formula; symmetry; method; lowest Γ-point optical phonon frequency (r2SCAN, negative if imaginary) [1/cm]; ω_max(Γ) (r2SCAN, no LO-TO splitting) [1/cm]; minimum r2SCAN phonon frequency at cell-doubling zone-boundary points (negative if imaginary) [1/cm]; most negative vibrational frequency with the r2SCAN meta-GGA (0 if all frequencies are real) [1/cm]; highest phonon frequency calculated with r2SCAN [1/cm]; centre of gravity of the r²SCAN vibrational density of states [1/cm]; measured
orthorhombic ZnBa2As2; Ibam; r²SCAN, harmonic; 64; 193; 31; 0; 202; 110; -
MoSi2-type PdTi2; -; r²SCAN, harmonic; 152; 316; 86; 0; 316; 187; -
monoclinic AlScMgO4; P2_1/m; r²SCAN, harmonic; 143; 812; 73; 0; 866; 424; AlScMgO4 (alloy, R-3m): highest zone-centre phonon = 840 cm⁻¹ (polarised Raman scattering)
orthorhombic IrTi5; Cmmm; r²SCAN, harmonic; 101; 277; 20; 0; 291; 174; -
La2CoGaO6; Pmma; r²SCAN+rVV10, harmonic; 19; 750; 22; 0; 751; 333; -
tetragonal TiSrN2; P4/nmm; r²SCAN, harmonic; 113; 824; 72; 0; 848; 349; -
orthorhombic Te2SeO7; Pmn2_1; r²SCAN+rVV10, harmonic; 50; 906; 28; 0; 933; 369; -
monoclinic Al2CaO4; P2_1/m; r²SCAN, harmonic; 157; 756; 76; 0; 843; 444; -